Simulation summary

At the r²SCAN level, LaPRu2Zn(103) in P4/nmm, no. 129 shows a workfunction of 3.65 eV.
According to r2SCAN+rVV10, AsCs3GeLi2P2(001) in C2/m, no. 12 has an ionization potential (semilocal DFT) of 1.53 eV and an electron affinity (semilocal DFT) of 0.24 eV.
At the r²SCAN level, InAs3O6 in P21 shows a crystallographic density Dx of 4.04 g/cm^3, a ΔE vs. competing phases of 86 meV/atom and a cohesion energy of 4.13 eV/atom.
At the r²SCAN level, C4KN7Y2 in P2_1/m, no. 11 shows a ⟨γ⟩_Wulff of 0.32 J/m², a surface area fraction of the dominant form on the equilibrium crystal shape of 60 %, a flatness of the Wulff construction of 2.73, an elongation of the Wulff polyhedron of 1.57 and an E_f of a 5 nm nanoparticle of -0.740 eV/atom.
At the r²SCAN level, Ba3O(TeO3)2 in P2/c shows an enthalpy of formation of -2.18 eV/atom.
According to r²SCAN, the (001) surface of CrPt2 in I4/mmm has a specific surface energy of 1.61 J/m².
According to r2SCAN+rVV10, the (001) surface of KPtAsS2 in P21 (against: InP) has an ionization potential (semilocal DFT) of 4.41 eV and an electron affinity (semilocal DFT) of 2.49 eV.
According to r²SCAN, Nb2O5 in Pnma, no. 62 has a mean atomic volume of 14.0 Å³/atom. Experiment gives Nb2O5 (C2/c) a volume of 11.91 Å³/atom (diffraction).
According to r2SCAN+D4, AsSSe in C2, no. 5 has an enthalpy of formation of -0.12 eV/atom.
According to r2SCAN+rVV10, BiK3O in Cm, no. 8 has an enthalpy of formation of -0.98 eV/atom.
At the r²SCAN level, Al3B3MgO10 in P-1, no. 2 shows an enthalpy of formation of -2.95 eV/atom.
According to r²SCAN, O24V8Y7 in P1, no. 1 (remark: the magnetic order is undecided) has a net magnetic moment μ of 0.03 Bohr magnetons per atom.